DFT-r2SCAN predicts that a sheet of BN (space group P-6m2) (2 layers) has a calculated direct gap Eg,dir of 5.188 eV. Experiment gives BN (hexagonal (h-BN), P63/mmc) a smallest direct gap of 6.4 eV (film, 300 K, photocurrent spectroscopy).
DFT-PBEsol predicts that the neutral H interstitial (H(i)) in ringwoodite (Mg2SiO4) (supercell of 28 atoms) has a displacement d_max of the most displaced host atom of 0.273 angstrom.
SevenNet-l3i5 (machine-learned potential) predicts that K3TlCl4 (space group Pm-3m) has an atomic volume of 33.4 Å3/atom.
WC gives a (001)-oriented HfZrO4 surface (space group P2_1) (5.2 Å thick layer) (remark: doubtful: it includes the strain energy of another functional's geometry) a γ_surf of 2.32 J m-2.
rVV10 gives a sheet of GeSb2Se2Te2 (space group R3m) (2 layers) (remark: doubtful) an E_vac − E_VBM of 4.73 eV.
DFT-PBE gives WGe2 (space group I4/mmm) an atomic volume of 15.4 Å3/atom.
DFT-PBEsol gives Mg3ZnHg2O6 (space group C2) a ρ of 6.519 g cm⁻³, a mean nearest-neighbor separation of 2.018 angstrom, a lattice parameter a of 10.54 angstrom, a unit-cell parameter b of 4.789 angstrom, a unit cell dimension c of 6.716 angstrom and a β (conventional cell) of 107.2 deg.
AM05 gives MgCd5O6 (space group P3m1) (remark: doubtful: it includes the strain energy of another functional's geometry) a heat of formation of -1.27 eV per atom.
SevenNet-0 (machine-learned potential) gives Mn3FeTe4 (space group P-3m1) a G_VRH of 25.89 GPa, a VRH Young's modulus of 65.91 GPa, an elastic modulus C11 of 91.68 GPa, an elastic modulus C12 of 35.55 GPa, an elastic modulus C13 of 28.64 GPa and an elastic modulus C33 of 71.12 GPa.
HSE06@PBE gives the (11-20) surface of α-GeTe (space group R3m) (16.6 Å film) an E_vac − E_VBM of 4.81 eV.
DFT-PBEsol predicts that a (010)-oriented In2AlPSb2 surface (space group Cm) (6.6 Å thick layer) has a mean nearest-neighbor separation of 2.529 angstrom, a film thickness (nucleus to nucleus) of 5.090 angstrom and a min. internuclear distance of 2.318 angstrom.
DFT-PBEsol predicts that the (010) surface plane of demicheleite-(I) (BiSI) (8.4 Å thick layer) has a calculated bandgap of 1.91 eV. When bulk BiSI (Pnma) is measured, the band gap is 1.63 eV (band-edge photoluminescence peak at room temperature).
SCAN predicts that N substituting for C (site 4 of 5) in SnSi4C5 (space group P3m1) (20% N) has a calculated largest energy gap near the Fermi level of 0.552 eV and a calculated ε(lowest unoccupied) − ε(highest occupied) of 0.000 eV.
PET-OMat-S+D3(BJ) (machine-learned potential) predicts that BiSbSeTe2 (space group R3m) has a bulk modulus B0 of 44 GPa.
DFT-PBEsol predicts that a Ge atom occupying a Si lattice site (Ge(Si)) in MnP-type PtSi (6.25% Ge-doped) has a mean density of states in a window of roughly ±0.4 eV centred on EF of 0.249 states/eV per atom.
DFT-HSE06 gives a (001)-oriented arsenopyrite-type RuSbS surface (8.6 Å thick layer) a calculated bandgap of 0.00 eV.
MACE-MPA-0 (machine-learned potential) predicts that a (10-10)-oriented MgGdGa surface (space group P-62m) (18.8 Å thick layer) has a γ_surf of 1.19 J m-2.
PBE+D3(BJ) predicts that an As atom occupying a Se lattice site (As(Se)) in HfSSe (space group P-6m2) (1 out of 8) has a ΔE_sub of 1.96 eV.
DFT-PBE predicts that a (110)-oriented chalcopyrite CuInTe2 surface (4.3 Å thick layer) has an E_vac − E_VBM of 4.73 eV.
DFT-PBE predicts that a (001)-oriented B1 HfC surface (9.3 Å thick layer) has a γ_surf of 1.76 J m-2. Measurements on HfC (phase not stated) find a mean surface energy of 2.13 J/m² (1723 K, multiphase equilibrium).
DFT-PBE predicts that a (100)-oriented InAl2P3 surface (space group Cmc2_1) (12.0 Å thick layer) has a γ_surf of 0.77 J m-2.
DFT-r2SCAN predicts that V6Bi3Sb (space group R3m) has a heat of formation of 0.05 eV per atom.
DFT (LDA) gives ZrNiSn half-Heusler a calculated largest energy gap near the Fermi level of 0.550 eV and a calculated ε(lowest unoccupied) − ε(highest occupied) of 0.550 eV. As measured, it has a band gap of 0.5 eV (half-Heusler, single crystal, angle-resolved photoemission spectroscopy).
DFT (LDA) predicts that a C atom occupying a N lattice site (C(N)) (site 3 of 8) in Ge3Si3N8 (space group Pm) (1 out of 16) has a lattice parameter a of 7.794 angstrom, a unit-cell parameter b of 2.992 angstrom, a unit cell dimension c of 7.790 angstrom, an average distance from the dopant site to its 3 nearest neighbors of 1.837 angstrom and a relative change in volume per atom of 0.993 %.